La4O8Pd3 (I4/mmm), +0.8% equibiaxial strain in (001) / HSE06 / volume: 15 Å³ per atom
AlCu2GaO4 (Pmma) / r2SCAN / theoretical band gap: 1.8 eV; vs expt.: CuAl0.5Ga0.5O2 (alloy, R-3m): band gap 2.84 eV (optical absorption)